Calculated properties

Within hybrid DFT (HSE06), Mg3N2 [P63/mmc] is found to have a calculated smallest direct gap of 2.548 eV. Measurements on Mg3N2 (Ia-3) find a band gap of 2.8 eV.

Within SevenNet-0 (machine-learned potential), MnGaSi [I4/mmm] (-1% biaxial strain in the (001) plane) (remark: doubtful: it relaxed to a cell whose proportions differ from the given one's by over 8%) is found to have an energy relative to the unstrained cell of 1.406 meV/atom and a mean in-plane stress, positive in tension of -1.690 GPa.

Cr2N3V4 [C2] was studied in DFT (r2SCAN), where its bulk modulus equals 295 GPa.

Au2SSe3Tl2 [Amm2] was studied in hybrid DFT (HSE06), where its volume equals 27.8 Å³ per atom.